Simulation summary

According to rev-vdW-DF2, a sheet of Tl2O (space group #166) (1 layer thick) has an electron effective mass of 0.11 m_0.
According to LDA, GaAlSb2 (space group #115) has a θ_D from elastic constants of 274.8 K.
According to PET-MAD-S 1.6 (machine-learned potential), Ti4InC2Sb (space group P-6m2) has a bulk modulus B of 127 GPa.
According to GGA-PBEsol, a neutral Ge-site vacancy in SnGeO4 (space group #65) (vs. pure elements, 24 atoms/cell) has a formation enthalpy of 11.79 eV.
At the HSE06@PBE level, MoW3Se3S3Te2 (space group #6) shows a calculated VBM–CBM gap of 1.00 eV.
According to r²SCAN, a (100) film of WTa (approximately 8 Å thick, with Mo on the outermost Ta sites) has an electronic density of states near the Fermi level (within about 0.2 eV) of 1.191 states/eV per atom.
At the GGA-PBEsol level, neutral H in an interstitial position in Cu3Au-type Pt3V (32-atom host supercell) shows an electronic density of states near the Fermi level (within about 0.4 eV) of 1.016 states/eV per atom, an electron spin polarization in an energy window around E_F of 68.69 %, a net spin magnetization integrated over the cell of 10.6 μB and a maximum local spin moment of 1.547 μB.
At the PET-OMat-S (machine-learned potential) level, Al3In3AuCuCo2 (space group #6) shows a cell volume per atom of 17.4 Å³ per atom.
According to PBE+D3(BJ), a neutral S-site vacancy in WNbS2Te2 (space group #187) (vs. pure elements, 24 atoms/cell) has a formation enthalpy of 3.14 eV.
According to PBE+D3(BJ), a sheet of Hf3S3Te2Se (space group #157) (1 layer thick) has an average nearest-neighbor distance of 2.628 Å, a height difference Δz between the highest and lowest atoms of 3.251 Å and a unit cell dimension a of 6.461 Å.
According to r2SCAN+rVV10, the (100) surface of YbH2 (space group Pnma) (11.3 Å film) (remark: 4f levels left out) has an E_vac − E_CBM of 2.26 eV.
At the HSE level, a (110) film of HgSe (approximately 9 Å thick, with Te on the outermost Se sites) shows a calculated minimum direct band gap of 1.179 eV.
At the r²SCAN level, Hf substituting for Ti in Zr3Ti2Si3 (space group P63/mcm) (1 in 8) shows a unit cell dimension a of 7.812 Å, a c-axis lattice parameter of 5.354 Å, a mean distance between the dopant and its 8 nearest neighbours of 2.767 Å and a volumetric strain based on volume per atom of 0.981 %.
According to PW91, a (110) film of FeNi (slab thickness ca. 9 Å, Miller indices {100} in the underlying cubic lattice, Al substitution at the outermost Fe positions) has an electronic density of states near the Fermi level (within about 0.2 eV) of 0.791 states/eV per atom and a maximum local spin moment of 2.614 μB.
According to GGA-PBE, SnCu2Ag (010) (space group #11) (4.5 Å thin film) has an electronic density of states near the Fermi level (within about 0.2 eV) of 0.566 states/eV per atom.
According to GGA-PBE, PtPdGe2 (space group Pmn21) has a unit cell dimension a of 3.694 Å, a b of 5.815 Å, a c-axis lattice parameter of 6.235 Å, a ρ_calc of 11.08 g cm⁻³, an average nearest-neighbor distance of 2.514 Å and a shortest interatomic distance of 2.507 Å.
According to PET-MAD-S 1.6+D3(BJ) (machine-learned potential), CaMgCl4 (space group C2/m) has a bulk modulus B of 22 GPa.
At the GGA-PBE level, InAlN2 (11-20) (space group #166) (6.1 Å thin film) shows a work function Φ of 4.75 eV.
At the HSE06@PBE level, Zn5SSe4 (space group #8) shows a calculated widest DOS gap near the Fermi level E_F of 2.189 eV and a calculated energy gap between occupied and unoccupied states of 2.189 eV. In experiments on ZnS0.2Se0.8 (P63mc), the band gap is 2.84 eV (nanostructure, UV-vis absorption edge).
At the GGA-PBEsol level, AlGaIn2Sb4 (11-20) (space group #156) (8.9 Å thin film) shows a surface energy σ of 0.41 J/m^2.
According to r2SCAN+rVV10, NbTiSi4 (space group #38) has an electronic density of states near the Fermi level (within about 0.4 eV) of 0.372 states/eV per atom.
At the vdW-DF level, VTaO4 (100) (space group #65) (13.1 Å thin film) shows a work function Φ of 4.33 eV.
According to GGA-PBEsol, neutral Pb on the Se site in Pb2SSe (space group #166) (vs. pure elements, 28 atoms/cell) (remark: doubtful) has a formation enthalpy of 2.62 eV.
According to GGA-PBE, neutral Cd on the Te site (site 2 of 2) in Cd2SeTe (space group #160) (vs. pure elements, 32 atoms/cell) has a formation enthalpy of 2.54 eV.
According to WC, AlInSO2 (space group #1) (remark: doubtful: it includes the strain energy of another functional's geometry) has an E_f of -1.82 eV per atom.
At the HSE06@PBE level, a sheet of AlNbAs2Br2 (space group Pm) (1 layer) shows a calculated VBM–CBM gap of 1.05 eV.
According to AM05, neutral H in an interstitial position in Zr4HfC2N3 (space group #8) (vs. pure elements, 30 atoms/cell) (remark: doubtful: it includes the strain energy of another functional's geometry) has a formation enthalpy of 1.03 eV.
According to r²SCAN, a substitutional Ti impurity at the Zr site in cubic ZrN (substitution level 1/16) has an electronic density of states near the Fermi level (within about 0.4 eV) of 0.322 states/eV per atom.
According to rSCAN, K3CsCl4 (space group #221) (remark: doubtful: it includes the strain energy of another functional's geometry) has an E_f of -2.16 eV per atom.
At the HSE level, AlInCdO4 (11-20) (space group #160) (6.7 Å thin film) shows an ionisation energy of 7.05 eV.
At the SevenNet-l3i5 (machine-learned potential) level, ilmenite SnZnO3 (0001) (18.7 Å thin film) shows a surface energy σ of 0.33 J/m^2.
According to PET-OMAD-S (machine-learned potential), Zn5CdTe2SSe3 (space group #8) has an aggregate shear-wave velocity V_S of 2.095 km/s and a θ_D from elastic constants of 240.1 K.